Task: estimate the DFT-PBE result for MgZn2O3 (I-4m2).
Answer: theoretical E_g^dir 1.502 eV
In the lab, MgZn2O3 (alloy, P63mc) shows a band gap of 3.99 eV (film, optical transmission).

Q: What does DFT-PBE give for ordered Sn0.125Si0.375Ge0.5 (P-4m2)?
A: The theoretical E_g^dir is 0.335 eV.

Q: What does rSCAN give for a 2D sheet of ZrSSe?
A: The theoretical E_g^dir is 1.574 eV.

Q: What does HSE06@PBE give for gamma-Si3N4 ((001) in-plane biaxial strain of +0.5%)?
A: The theoretical E_g^dir is 4.579 eV.
Experimentally, unstrained Si3N4 (c (cubic), Fd-3m) has a band gap of 4.8 eV.

Q: What does HSE06@PBE give for ordered Mg0.5Cd0.5S (R-3m) (uniaxially strained by -0.8% along [11-20])?
A: The theoretical E_g^dir is 2.531 eV.

Task: estimate the DFT-PBE result for hexagonal LaCl3 ((0001) in-plane biaxial strain of -1.6%).
Answer: theoretical E_g^dir 3.893 eV
As measured, unstrained LaCl3 (P63/m) has an optical gap of 6.53 eV (10 K, luminescence excitation spectrum).

Task: estimate the GW (G0W0 from PBE) result for arsenopyrite FeAsS.
Answer: theoretical E_g^dir 0.942 eV
In the lab, it shows a band gap of 0.78 eV.

Q: What does DFT-PBEsol give for CdHg7S6Te2 (P3m1) (remark: doubtful: the gap is so narrow that the bands may be crossed or inverted)?
A: The theoretical E_g^dir is 0.023 eV.

Q: What does LAK give for Hf4ZnCdO10 (Amm2)?
A: The theoretical E_g^dir is 4.210 eV.

Q: What does DFT-PBE give for Na6S5O (P31m) ((0001) in-plane biaxial strain of -0.5%)?
A: The theoretical E_g^dir is 1.300 eV.

Task: estimate the GLLB-SC result for ordered Hf0.25Zr0.75O2 (Pmm2) ((100) in-plane biaxial strain of +2.4%).
Answer: theoretical E_g^dir 7.290 eV

Task: estimate the DFT-PBE result for Cu2CdTiTe4 (I-42m) (+0.5% uniaxial strain along [110]).
Answer: theoretical E_g^dir 0.409 eV

Task: estimate the DFT-PBEsol result for TaBiS5 (Pm) (remark: doubtful).
Answer: theoretical E_g^dir 0.165 eV

Q: What does B3LYP give for TiZrBa2O6 (Fm-3m) (+1.5% equibiaxial strain in (001), other strain components zero)?
A: The theoretical E_g^dir is 4.106 eV.

Task: estimate the GW (G0W0 from PBE) result for wurtzite InP.
Answer: theoretical E_g^dir 0.977 eV
In the lab, InP (P63mc) shows a band gap of 1.42 eV (nanostructure, 300 K, photoluminescence).

Task: estimate the DFT-r2SCAN result for AlGa2N3 (P3m1).
Answer: theoretical E_g^dir 2.969 eV
As measured, AlGa2N3 (alloy, P63mc) has a band gap of 4.09 eV (film, photoluminescence peak).

Q: What does r2SCAN+rVV10 give for PtZrS4 (P2/m)?
A: The theoretical E_g^dir is 1.019 eV.

Q: What does HSE06@PBE give for GeBi2Sb2Te7 (P-3m1) (remark: doubtful: the step to a band edge, which was taken from another method's bands, may not hold here)?
A: The theoretical E_g^dir is 0.430 eV.

Task: estimate the DFT-PBEsol result for orthorhombic CsPbBr3 (Pnma).
Answer: theoretical E_g^dir 2.854 eV

Q: What does HSE06@PBE give for AlGaNP (Pmc2_1) ((001) in-plane biaxial strain of -0.75%)?
A: The theoretical E_g^dir is 1.110 eV.

Q: What does GW (G0W0 from PBE) give for Cu5Na3O4 (Cm)?
A: The theoretical E_g^dir is 1.904 eV.

Q: What does DFT-HSE06 give for PbSi4C5 (R3m)?
A: The theoretical E_g^dir is 1.848 eV.

Q: What does HSE06+D3(BJ)-ATM give for ordered In0.75Ga0.25N (R3m)?
A: The theoretical E_g^dir is 0.815 eV.

Task: estimate the DFT-PBEsol result for Mg4TeO7 (F-43m).
Answer: theoretical E_g^dir 0.713 eV